Computed values

As measured, bulk Rb2Te (phase not stated) has a band gap of 3.3 eV. HSE12s+SOC predicts that the (010) surface of α-rubidium telluride in Pnma, No. 62 (11.0 Å film) has a calculated bandgap of 1.98 eV.

TM gives a sheet of Fe3GeTe2 in P63/mmc (2 layers) a calculated bandgap of 0.00 eV.

M06-SX gives tetragonal Cu2AgInTiSe4 in P-42m, No. 111 a calculated bandgap of 2.16 eV.

HSE06 hybrid DFT predicts that the (110) surface of tetragonal Pt4Au5 in I4/mmm, No. 139 (12.1 Å film) has a calculated bandgap of 0.00 eV.

HSEsol predicts that the (100) surface of tetragonal Fr2RbNbTe4 in I-42m, No. 121 (9.2 Å film) (remark: doubtful: the cells may differ in a second way, such as a distortion that only some of them made, so their differences needn't come from the stated change) has a calculated bandgap of 1.93 eV.

Experimentally, GaP (P63mc) has a band gap of 2.19 eV (nanostructure, film, 10 K, photoluminescence excitation). r2SCAN meta-GGA gives hexagonal gallium phosphide a calculated bandgap of 1.74 eV.

r²SCAN+SOC gives the (11-20) surface of rhombohedral CdInAsS in R3m, No. 160 (6.3 Å film) a calculated bandgap of 1.53 eV.

HSE06 hybrid DFT predicts that the (110) surface of tetragonal Ca2YAg in P4mm, No. 99 (12.9 Å film) has a calculated bandgap of 0.00 eV.

HSE06 hybrid DFT gives tetragonal Ag3Cu in P4/mmm, No. 123 a calculated bandgap of 0.00 eV.

Measurements on GdCrO3 (Pnma) find an optical gap of 3.21 eV (from a Tauc plot for a direct gap, at an unstated temperature, by diffuse reflectance, on a powder). HSE06 hybrid DFT predicts that the (100) surface of orthorhombic gadolinium chromite (11.0 Å film) (remark: not the ground state) has a calculated bandgap of 3.14 eV.

AM05 gives a thin (110)-oriented layer of Zr2AsN (about 8 Å thick ({100} on the underlying cubic axes)) a calculated bandgap of 0.00 eV.

HSE06 hybrid DFT predicts that the (100) surface of KLiS in P4/nmm (17.1 Å film) has a calculated bandgap of 3.39 eV.

r2SCAN meta-GGA predicts that orthorhombic Ni3Fe3Cu2 in Cmmm, No. 65 has a calculated bandgap of 0.00 eV.

HSE06 hybrid DFT predicts that tetragonal BaAgGa3 in I4mm, No. 107 has a calculated bandgap of 0.00 eV.

HISS+SOC gives the (101) surface of tetragonal Sc3Rh2Al in P4/mmm, No. 123 (12.3 Å film) a calculated bandgap of 0.00 eV.

BLYP predicts that tetragonal TiRu2Ni3Al4 in P4mm, No. 99 has a calculated bandgap of 0.00 eV.

HSEsol predicts that the (100) surface of orthorhombic Y2S2Se in Immm, No. 71 (12.0 Å film) has a calculated bandgap of 2.29 eV.

HISS predicts that the (100) surface of monoclinic MgBiS2Br in C2/m, No. 12 (18.9 Å film) has a calculated bandgap of 2.33 eV.

HSE06 hybrid DFT gives orthorhombic LaPdSi2 in Cmcm, No. 63 a calculated bandgap of 0.00 eV.

HISS+SOC predicts that the (010) surface of SrCuBiSe3 in P21/m (6.1 Å film) has a calculated bandgap of 1.06 eV.

BLYP gives orthorhombic Au3Al2 in Pnma, No. 62 a calculated bandgap of 0.00 eV.

HSE06 hybrid DFT gives orthorhombic Ca3PClIBr in Pmmm, No. 47 a calculated bandgap of 2.32 eV.

r2SCAN meta-GGA predicts that orthorhombic Ca2Fe2P2CN in Imma, No. 74 has a calculated bandgap of 0.00 eV.

HSE06 hybrid DFT gives the (10-10) surface of rhombohedral Sc4Ag2InAl in R-3m, No. 166 (7.0 Å film) a calculated bandgap of 0.00 eV.

HSEsol gives a 2D sheet of rhombohedral Sn2PtSe6 in R-3, No. 148 (2 layers) a calculated bandgap of 1.89 eV.

r2SCAN meta-GGA gives Sr2BiSbO6 in R3 a calculated bandgap of 3.30 eV.

HSE06 hybrid DFT predicts that the (100) surface of Co2NiB in I-4 (8.4 Å film) has a calculated bandgap of 0.00 eV.

r²SCAN+SOC gives orthorhombic WRhPt in Imm2, No. 44 a calculated bandgap of 0.00 eV.

r2SCAN meta-GGA predicts that the (010) surface of monoclinic Sc6SeS5 in C2/m, No. 12 (11.0 Å film) has a calculated bandgap of 0.00 eV.

HSE06 hybrid DFT gives the (110) surface of tetragonal Ir5ZnAl4 in P4/mmm, No. 123 (8.4 Å film) a calculated bandgap of 0.00 eV.

HSE06 hybrid DFT gives a (100) film of SrPd2P4 (about 10 Å thick (on the ordered crystal's own axes), with As for the outermost P) a calculated bandgap of 0.00 eV.

r²SCAN+D3(BJ) gives rock-salt potassium hydride a calculated bandgap of 3.90 eV.